Computed values

Rb2SeCl4IBr (space group I4mm), +1.2% biaxial strain in the (110) plane by DFT (PBEsol) => volume per atom 31.1 Å³/atom
Ca$_{2}$Au$_{2}$PSb (space group P3m1), at a pressure of 4 GPa by DFT-LDA => electronic density of states near the Fermi level (within about 0.2 eV) 0.065 states/eV per atom
Sr$_{6}$SnO$_{8}$ (space group Fm-3m) by rigid-ion Morse (force field) => bulk modulus B$_{0}$ 72 GPa
HfPtSe$_{2}$Te$_{2}$ (space group Pm) by rVV10 => computed energy band gap 0.00 eV
PtTeO$_{4}$ (space group I-4) by DFT (PBEsol) (remark: doubtful: two programs disagree under PBEsol) => formation enthalpy -0.46 eV per atom
CdO (space group R3m) by DFT (PBEsol) => volume per atom 16.1 Å³/atom [expt.: CdO (Fm-3m): volume 12.94 Å³/atom (diffraction)]
K3Na6As2P (space group Immm), -1.5% biaxial strain in the (010) plane by r2SCAN meta-GGA => lowest Γ-point phonon frequency excluding acoustic modes (imaginary reported as negative) 63.98 cm⁻¹
La3GaC (space group Pm-3m) by DFT (PBEsol) => volume per atom 26.6 Å³/atom
BeCdSe$_{2}$ (space group I-42d) by r2SCAN meta-GGA => hole eff. mass (directional harmonic avg.) 0.410 mₑ
ZrMo$_{3}$CN (space group Imm2) by r2SCAN meta-GGA => electronic density of states near the Fermi level (within about 0.2 eV) 0.474 states/eV per atom, direction-averaged Drude plasma frequency 4.001 eV, directionally averaged resistivity–mean free path product 12.58 10⁻¹⁶ Ω m²
SrMgZnGa2 (space group I-4m2), at 3 GPa by vdW-DF3-opt1 => electronic density of states near the Fermi level (within about 0.2 eV) 0.406 states/eV per atom
Ni$_{2}$GaSi (space group P4/mmm) by r2SCAN meta-GGA => formation enthalpy -0.37 eV per atom
BaCaAgAuBi2 (space group C2/m) by HSE12s => computed energy band gap 0.00 eV
Ga$_{2}$SbBi (space group P-4m2), keeping the In$_{2}$SbBi lattice by r2SCAN meta-GGA => electronic density of states near the Fermi level (within about 0.2 eV) 0.081 states/eV per atom
Pb$_{2}$CdS$_{3}$ (space group Cmcm) by DFT (PBEsol) => lowest Γ-point phonon frequency excluding acoustic modes (imaginary reported as negative) -50.14 cm⁻¹
Sn$_{6}$SiC (space group P3m1), +1.5% equibiaxial strain in (0001) by r2SCAN meta-GGA => unit-cell parameter a 4.344 Å, unit-cell parameter c 14.19 Å, theoretical density 5.389 g/cm3, avg. NN distance r$_{NN}$ 2.538 Å, shortest C–X distance (X in the first shell) 2.188 Å, largest C–ligand distance in the first coordination shell 2.188 Å
cobalt monoboride (CoB) (space group P-6m2), keeping the RuB lattice by SCAN => electronic density of states near the Fermi level (within about 0.2 eV) 0.498 states/eV per atom, mean magnitude of the group velocity on the Fermi surface 4.539 10⁵ m/s, spin polarization P close to the Fermi level -19.59 %, largest local spin magnetic moment μ$_{spin}$ 1.151 Bohr magnetons
Mg2NbPd3 (space group P4/mmm), +2% biaxial strain in the (100) plane, other dimensions held by r2SCAN meta-GGA => lowest Γ-point phonon frequency excluding acoustic modes (imaginary reported as negative) 76.26 cm⁻¹
Ti$_{2}$MoAu (space group Fm-3m) by DFT-LDA => volume per atom 15.3 Å³/atom
PdNi3Si4 (space group Amm2) by SevenNet-0 (machine-learned potential) => lowest Γ-point phonon frequency excluding acoustic modes (imaginary reported as negative) 83.05 cm⁻¹
SrZnPdGe$_{2}$ (space group I-4m2) by DFT (PBEsol) => volume per atom 19.3 Å³/atom
Nb$_{3}$WNi$_{2}$Al$_{6}$ (space group R3m) by DFT (PBEsol) => electronic density of states near the Fermi level (within about 0.4 eV) 0.482 states/eV per atom, G$_{VRH}$ 122.1 GPa, E$_{VRH}$ 298.1 GPa, maximum phonon frequency at Γ (simulation cell) 555.0 cm⁻¹, formation energy referenced to the R-3m phases of W$_{2}$NiAl$_{3}$ and Nb$_{2}$NiAl$_{3}$ -12.03 meV/atom, isotropic Poisson ratio (VRH) 0.221
LiMgHgAs (space group F-43m) by DFT-LDA => formation enthalpy -0.44 eV per atom
VMoP2 (space group Pmc21) by r2SCAN meta-GGA => formation enthalpy -0.76 eV per atom
actinium oxide (Ac$_{2}$O$_{3}$) (space group P-3m1) by PBEsol+SOC => volume per atom 17.8 Å³/atom [expt.: volume 18.16 Å³/atom (diffraction)]
MgGe$_{2}$S$_{2}$Se (space group Immm) by SCAN0 => computed minimum direct energy gap 1.982 eV
NaLa$_{2}$AgTe$_{4}$ (space group P2/m) by DFT (PBEsol) => lowest Γ-point phonon frequency excluding acoustic modes (imaginary reported as negative) -36.86 cm⁻¹
Ag$_{3}$Cu (space group P4/mmm) by TPSS => electronic density of states near the Fermi level (within about 0.2 eV) 0.267 states/eV per atom, mean magnitude of the group velocity on the Fermi surface 11.77 10⁵ m/s
ZrScAg$_{8}$ (space group P4/m) by PET-OMat-S (machine-learned potential) => speed of sound (shear waves, polycrystal) 1.947 km/s, elastic-constant Debye temperature T$_{D}$ 247.2 K
HfZrMn$_{4}$ (space group F-43m) by DFT (PBEsol) => electronic density of states near the Fermi level (within about 0.2 eV) 1.074 states/eV per atom, spin polarization P close to the Fermi level 36.75 %, largest local spin magnetic moment μ$_{spin}$ 0.776 Bohr magnetons
Ca$_{2}$Mg$_{2}$SnGe (space group Imma) by r2SCAN meta-GGA => maximum phonon frequency at Γ (simulation cell) 292.6 cm⁻¹, formation energy referenced to the P4/nmm phases of CaMgSn and CaMgGe 14.58 meV/atom
SrPtSb-type BaPtAs by HSE06 hybrid DFT => volume per atom 26.0 Å³/atom